When RbBr in Pm-3m is calculated with PBEsol+D3(BJ), the static relative permittivity is 6.6. In experiments on RbBr (rock salt, Fm-3m), the static permittivity is 5.
When KBe₂BO₃F₂ in R32 is calculated with HSE06@PBE, the calculated minimum direct energy gap is 8.035 eV. As measured, it has an optical gap of 8.45 eV (UV absorption edge).
When rock-salt HfC in Fm-3m is calculated with DFT (PBE), the ρ is 12.61 g cm⁻³, the mean nearest-neighbour (NN) spacing is 2.324 Å, the length of lattice vector a is 4.647 Å and the mean distance between the carbon site and the 6 closest atoms is 2.324 Å. In experiments on HfC (Fm-3m), the density is 12.67 g/cm³ (NaCl type, X-ray density) and a = 4.64 Å.
When Ba₃SrNb₂O₉ in P6₃/mmc (at 2 GPa) is calculated with revPBE, the effective mass of electrons is 1.45 m0.
We ran DFT (PBEsol) on CoNi3Si8 in Cmmm and found that its average DOS within approximately ±0.4 eV of the Fermi level is 0.210 states/eV per atom.
We ran PBE+D3(BJ) on monoclinic InSe (at 1 GPa) (remark: doubtful: the gap is so narrow that the bands may be inverted) and found that its effective mass of electrons is 0.17 m0. In experiments on InSe (phase not stated) at ambient pressure, the electron mass is 0.143 m_e.
When In₂GaAs₃ in P3m1 is calculated with GFN1-xTB (tight binding), the volume per atom is 26.1 Å³ per atom.
When TiYAl₂O₆ in P4/mmm is calculated with DFT (PBE), the heat of formation is -2.73 eV/atom.
We ran DFT (PBEsol) on Zr₃N₂O₃ in Cmc2₁ (-1% biaxial strain in the (100) plane) and found that its E(ε) − E(0) is 2.719 meV per atom and its average in-plane stress (σxx + σyy)/2 (tensile > 0) is -2.908 GPa.
We ran PET-OMAD-S (machine-learned potential) on WReO₆ in P4/mbm and found that its volume per atom is 13.3 Å³ per atom.
We ran RPBE on KNaI2 in R-3m (-3% biaxial strain in the (0001) plane) and found that its E(ε) − E(0) is 4.884 meV per atom and its average in-plane stress (σxx + σyy)/2 (tensile > 0) is -0.600 GPa.
We ran DFT (PBEsol) on Ba₂ZrTiO₆ in P4/mmm (-0.8% biaxial strain in the (100) plane) and found that its calculated minimum direct energy gap is 2.368 eV.
When an ultrathin sheet of Ge₂PBr (+1% biaxial strain in its plane) is calculated with DFT (PBEsol), the mean nearest-neighbour (NN) spacing is 2.481 Å, the z_max − z_min of the atomic positions is 8.417 Å, the shortest Br–neighbor distance in the first coordination shell is 2.661 Å and the longest Br–neighbour distance in the first coordination sphere is 2.661 Å.
When B2 YZn in Pm-3m is calculated with CHGNet 0.3.0 (machine-learned potential) (remark: without LO-TO splitting), the highest optical phonon frequency at Γ is 100 cm⁻¹.
When Zr₄MoN₅ in R-3m is calculated with DFT (PBE), the average DOS within approximately ±0.2 eV of the Fermi level is 0.458 states/eV per atom.
When HfTiO₄ in Pmn2₁ (-3.6% biaxial strain in the (010) plane) is calculated with DFT (PBEsol), the volume per atom is 17.7 Å³ per atom.
When Ga2TeSe in R3m (+2% biaxial strain in the (0001) plane, other dimensions held) is calculated with PBE+D3(BJ) (remark: without LO-TO splitting), the highest optical phonon frequency at Γ is 279 cm⁻¹.
When half-Heusler LiAuSb (-1.5% uniaxial strain along [110]) is calculated with DFT-LDA, the DOS(EF) is 0.397 states/eV per atom, the average band velocity magnitude at EF is 8.409 10⁵ m/s, the E(ε) − E(0) is 0.234 meV per atom and the uniaxial tensile stress (negative in compression) is -0.173 GPa.
When MoSTe in P3m1 (+2.4% biaxial strain in the (0001) plane) is calculated with PBE+D3(BJ), the average DOS within approximately ±0.4 eV of the Fermi level is 0.115 states/eV per atom, the E(ε) − E(0) is 14.20 meV per atom and the average in-plane stress (σxx + σyy)/2 (tensile > 0) is 4.629 GPa.
We ran DFT (PBE) on Sc₂S₃ in C2/m (+0.5% uniaxial strain along [010]) and found that its longest S–neighbour distance in the first coordination sphere is 2.646 Å and its average lateral strain is -0.108 %.
We ran DFT (PBE) on CsCl-type IrAl (at 2 GPa) and found that its volume per atom is 13.6 Å³ per atom.
We ran HSE06 hybrid DFT on Si4Ge3Sn in Pm (+1% biaxial strain in the (001) plane) (remark: doubtful: the step to a band edge, which was taken from another method's bands, may not hold here) and found that its calculated minimum direct energy gap is 0.762 eV.
We ran DFT (PBE) on NiCu₂Zn in P4/mmm (+1.5% uniaxial strain along [001]) and found that its average DOS within approximately ±0.2 eV of the Fermi level is 0.300 states/eV per atom, its E(ε) − E(0) is 0.969 meV per atom and its uniaxial tensile stress (negative in compression) is 1.698 GPa.
When CuGaS₂ in P3m1 (+2% biaxial strain in the (0001) plane, other dimensions held) is calculated with PET-OMat-S (machine-learned potential), the E(ε) − E(0) is 7.792 meV per atom and the average in-plane stress (σxx + σyy)/2 (tensile > 0) is 3.051 GPa.
We ran DFT (PBEsol) on LiWO₃ in Pm-3m and found that its heat of formation is -2.12 eV/atom.
When Cs2AuInBr6 in Fm-3m (on the lattice of Cs2AgInBr6) is calculated with PBE+D3 (remark: without LO-TO splitting), the highest optical phonon frequency at Γ is 147 cm⁻¹.
We ran SevenNet-l3i5 (machine-learned potential) on Sc₆FeTe₂ in P-62m and found that its heat of formation is -0.65 eV/atom.
When Rb2V4O7 in P-31m is calculated with r2SCAN meta-GGA, the total magnetic moment per atom is 0.62 μB per atom.
When CdInAlO₄ in R3m (-0.75% biaxial strain in the (0001) plane) is calculated with LAK, the hole effective mass (harmonic mean over directions) is 2.915 m0, the E(ε) − E(0) is 1.243 meV per atom and the average in-plane stress (σxx + σyy)/2 (tensile > 0) is -1.854 GPa.
We ran DFT-LDA on Hf₃TiO₈ in Amm2 and found that its volume per atom is 10.3 Å³ per atom.
We ran DFT-LDA on Ba₂YGaTe₅ in Cmc2₁ (-3.6% uniaxial strain along [001]) and found that its E(ε) − E(0) is 3.871 meV per atom and its uniaxial tensile stress (negative in compression) is -1.085 GPa.
We ran PET-OMat-S (machine-learned potential) on Cs2TeCl3I3 in R3m and found that its heat of formation is -1.22 eV/atom.